Calculated properties

crystal  space group  case  experiment  functional  calculated band gap [eV]
ordered Na0.5Li0.5TaO3  R3  -3% (10-10) biaxial strain, out-of-plane dimension fixed  -  HSE06@PBE  5.30
clausthalite (PbSe)  -  -  band gap 0.27 eV (powder, diffuse reflectance)  PBEsol0  1.38